Computed values

GGA-PBEsol gives La2AlO2 (I4/mmm) a density of states within about 0.2 eV of the Fermi energy of 0.991 states/eV per atom.
r²SCAN gives Ca2LaPt2PdSn3 (Amm2) a density of states within about 0.2 eV of the Fermi energy of 0.468 states/eV per atom, a shear modulus (VRH average) of 39.14 GPa, a Young's modulus (Voigt–Reuss–Hill average) of 102.2 GPa, a Poisson's ratio (Hill) of 0.305, a vL (polycrystal) of 4.007 km s⁻¹ and an aggregate shear-wave velocity VS of 2.122 km s⁻¹.
HSE predicts that Ti5RuFe4 (P4/mmm) (under uniaxial strain of +2.4% in the [110] direction) has a density of states within about 0.2 eV of the Fermi energy of 0.114 states/eV per atom.
GGA-PBEsol predicts that Fe2AlB2 MAB phase (ε_biax = +0.8% in the (001) plane) has a density of states within about 0.2 eV of the Fermi energy of 0.532 states/eV per atom, a spin polarization near EF of -11.43 %, a maximum local spin moment of 1.176 μB, an E_strained − E_unstrained of 1.660 meV per atom and a ⟨σ∥⟩ (tension positive) of 3.623 GPa. In experiments on unstrained Fe2AlB2 (Cmmm), the ordered moment is 1.22 μB (for Fe, 5 K, SQUID saturation magnetization per Fe atom).
HSE06+D3(BJ) predicts that In2S2Te (R3m) (under uniaxial strain of -1.5% in the [0001] direction) has a density of states within about 0.2 eV of the Fermi energy of 0.163 states/eV per atom.
HSE gives MnV2B4 (Immm) (with the lattice vectors of MnFe2B4) a density of states within about 0.2 eV of the Fermi energy of 0.232 states/eV per atom, a spin polarization near EF of -2.21 % and a maximum local spin moment of 2.648 μB.
GGA-PBEsol predicts that MgPd5AlGa (I4mm) has a density of states within about 0.2 eV of the Fermi energy of 0.345 states/eV per atom.
HSE gives ScTa3 (Fm-3m) a density of states within about 0.2 eV of the Fermi energy of 1.165 states/eV per atom and an average Fermi velocity of 3.867 10⁵ m/s.
HSE12+SOC predicts that Ti5Ir (P4/mmm) has a density of states within about 0.2 eV of the Fermi energy of 0.635 states/eV per atom.
GGA-PBEsol gives WPd2NiGe2 (P-4m2) a density of states within about 0.2 eV of the Fermi energy of 1.025 states/eV per atom.
AM05 predicts that Ti3PbO (Pm-3m) (with the lattice vectors of Ti3SnO) has a density of states within about 0.2 eV of the Fermi energy of 1.310 states/eV per atom, a spin polarization near EF of -7.94 % and a maximum local spin moment of 0.485 μB.
r²SCAN gives Ir2InB (Cmcm) a density of states within about 0.2 eV of the Fermi energy of 0.280 states/eV per atom.
r²SCAN predicts that Ba4Co2AuZn (P-6m2) has a density of states within about 0.2 eV of the Fermi energy of 1.107 states/eV per atom, a spin polarization near EF of -35.11 % and a maximum local spin moment of 1.798 μB.
r²SCAN predicts that ScCr2Ge2 (I4/mmm) (-0.5% biaxial strain in the (001) plane) has a density of states within about 0.2 eV of the Fermi energy of 0.395 states/eV per atom, a maximum local spin moment of 3.092 μB, an E_strained − E_unstrained of 0.456 meV per atom and a ⟨σ∥⟩ (tension positive) of -0.888 GPa.
r²SCAN predicts that WAs (Pnma) (ε_biax = +1% in the (001) plane) has a density of states within about 0.2 eV of the Fermi energy of 0.416 states/eV per atom, an E_strained − E_unstrained of 2.414 meV per atom and a ⟨σ∥⟩ (tension positive) of 2.311 GPa.
MVS predicts that Sc3Au2Si4 (C2/m) has a density of states within about 0.2 eV of the Fermi energy of 0.372 states/eV per atom.
r2SCAN+D3(BJ) gives vanadium dioxide (VO2) (Fmm2) a density of states within about 0.2 eV of the Fermi energy of 0.414 states/eV per atom, an average Fermi velocity of 1.556 10⁵ m/s, a spin polarization near EF of -74.38 % and a maximum local spin moment of 0.649 μB.
r²SCAN predicts that CaAg2 (Imma) has a density of states within about 0.2 eV of the Fermi energy of 0.364 states/eV per atom.
LDA gives YTiPt6 (P4/mmm) ([110], [001] shear strain component = +3.38%) a density of states within about 0.2 eV of the Fermi energy of 0.488 states/eV per atom.
GGA-PBEsol gives FeRh3Al2 (P4/mmm) a density of states within about 0.2 eV of the Fermi energy of 0.510 states/eV per atom, a spin polarization near EF of -65.83 %, a shear modulus (VRH average) of 101.5 GPa, a Young's modulus (Voigt–Reuss–Hill average) of 263.4 GPa, an elastic stiffness c11 of 313.2 GPa and an elastic stiffness c12 of 160.0 GPa.
WC gives ZrTiSn2Se2 (P4mm) a density of states within about 0.2 eV of the Fermi energy of 0.424 states/eV per atom.
r²SCAN gives Ni5Cu2 (Immm) a density of states within about 0.2 eV of the Fermi energy of 1.079 states/eV per atom, a spin polarization near EF of -71.52 % and a maximum local spin moment of 0.736 μB.
HSE predicts that In2Ni3As (R-3m) (with the lattice vectors of Mg2Ni3As) has a density of states within about 0.2 eV of the Fermi energy of 0.252 states/eV per atom.
r²SCAN gives Hf2NbWC4 (C2/m) a density of states within about 0.2 eV of the Fermi energy of 0.308 states/eV per atom.